According to r2SCAN, monoclinic CdMg3S2Te2 (Pm, #6) (+1.5% (001) biaxial strain, out-of-plane dimension fixed) (remark: without LO-TO splitting) has a top optical phonon of 338 cm-1.

According to HSE06, rhombohedral BaS (R3m, #160) has a calculated band gap of 3.17 eV. Experiment gives BaS (Fm-3m) a band gap of 3.88 eV.

At the rVV10 level, orthorhombic AgCNO (Cmcm, #63) ((100) plane strained biaxially by -1%) shows an energy relative to the unstrained cell of 0.183 meV/atom and a mean in-plane stress, positive in tension of -0.184 GPa.

At the HSE06+D3(BJ) level, hexagonal Hf3S8W (P-6m2, #187) shows a calculated band gap of 0.00 eV.

At the LDA level, trigonal ordered In0.25Al0.75N (P3m1, #156) (+2.4% (0001) biaxial strain, out-of-plane dimension fixed) shows an energy relative to the unstrained cell of 17.45 meV/atom and a mean in-plane stress, positive in tension of 9.856 GPa.

According to rev-vdW-DF2, tetragonal BC2Mg2 (I4/mmm, #139) has a density of states within about 0.4 eV of the Fermi level of 0.197 states/eV per atom, a shear modulus (Hill average) of 46.66 GPa, a Young's modulus (Hill average) of 122.3 GPa, a highest zone-centre vibration of the computed cell of 1454 cm⁻¹, a Poisson's ratio (Hill average) of 0.310 and a longitudinal speed of sound in a polycrystal of 8.390 km/s.

At the r2SCAN level, SnGe4Si (Imm2) (remark: doubtful: the gap is so narrow that the bands may be inverted) shows a mean electron mass of 0.02 m_e.

According to PET-OMAD-S (machine-learned potential), Zn3Al5 (Cmmm) has an energy of formation of 0.03 eV/atom.

At the HSE06 level, orthorhombic GeO8Ti3 (Pmmm, #47) shows a calculated band gap of 3.12 eV.

According to PBEsol, Cu2NiO2 (P-3m1) has a lowest optical phonon at the zone centre (negative if imaginary) of -62.95 cm⁻¹.

At the PBEsol level, triclinic AlInSeTe3Zn (P1, #1) (remark: doubtful) shows a mean electronic relative permittivity of 9.403 and a long-wavelength refractive index (mean over directions) of 3.066.

At the SCAN0 level, rhombohedral Al2NP (R3m, #160) shows a calculated smallest direct gap of 1.251 eV.

According to PBEsol, tetragonal AlGaN4Sc2 (P4/mmm, #123) ((001) plane strained biaxially by -1.2%) has an energy relative to the unstrained cell of 4.417 meV/atom and a mean in-plane stress, positive in tension of -5.676 GPa.

At the PBEsol level, In4AlPAs4 (Imm2) (at 4.5 GPa) shows a lowest optical phonon at the zone centre (negative if imaginary) of 36.29 cm⁻¹.

According to PBEsol, tetragonal CuNa2S4Ta (I-42m, #121) has an energy of formation of -0.87 eV/atom.

According to PBEsol, monoclinic Ag5Mg4PdSn2 (Cm, #8) has a mean distance from Pd to its 8 nearest neighbours of 2.808 Å and a mean distance from Ag to its 8 nearest neighbours of 2.874 Å.

At the PBEsol level, Al5PBi2Sb2 (R3m) shows a lowest optical phonon at the zone centre (negative if imaginary) of 27.51 cm⁻¹.

According to r2SCAN, tetragonal CdS5Sr4 (I4/mmm, #139) has a lowest optical phonon at the zone centre (negative if imaginary) of -85.01 cm⁻¹, a mean electronic relative permittivity of 4.968, a long-wavelength refractive index (mean over directions) of 2.229 and a birefringence (extraordinary less ordinary index) of -0.029.

According to r2SCAN, tetragonal BaGa2Mg4Si (P4/mmm, #123) has a lattice constant a of 4.609 Å, a lattice constant c of 9.008 Å, a density of 3.489 g/cm³ and a mean distance to the nearest neighbour of 2.811 Å.

According to LC-ωPBE, monoclinic BrIP2Pb4 (P2/m, #10) (lattice fixed to that of Ba4P2IBr) has a calculated smallest direct gap of 4.105 eV.

According to PBEsol, cubic O2W (Fm-3m, #225) has a lowest optical phonon at the zone centre (negative if imaginary) of -160.3 cm⁻¹.

According to r2SCAN+SOC, GaAl2BSb4 (R3m) has a volume of 26.5 Å³/atom.

According to r2SCAN, triclinic Cl3I3In2KY (P1, #1) has an energy of formation of -1.62 eV/atom.

According to PBEsol, hexagonal GaZr3 (P63/mmc, #194) has a density of states within about 0.2 eV of the Fermi level of 0.901 states/eV per atom.